Simulation summary

According to DFT (r2SCAN), perovskite-type RbNbO$_{3}$ (Amm2) has a lattice constant a of 3.985 Å, a lattice constant b of 5.860 Å and a lattice constant c of 5.901 Å. As measured, it has a = 3.994, b = 5.822, c = 5.865 Å (orthorhombic perovskite, single crystal, 293 K, single-crystal XRD, on the paper's own axes).
According to DFT-PBE, the Sc$_{4}$CdPb(11$\bar{2}$0) surface (P$\bar{6}$m2) (5.0 Å film) (remark: doubtful: it includes the strain energy of another functional's geometry) has a surface energy of 1.11 J/m².
According to PET-OMAD-S (machine-learned potential), TaW$_{2}$Mo (Cmm2) has a volume of 16.0 Å³ per atom.
At the vdW-DF-cx level, the neutral Br self-interstitial (Br$_{i}$) in CdCl2-type CdBr$_{2}$ (R$\bar{3}$m) (36-atom cell) shows a net spin moment of the cell of 1 μB and a largest spin moment on one atom of 0.422 μB.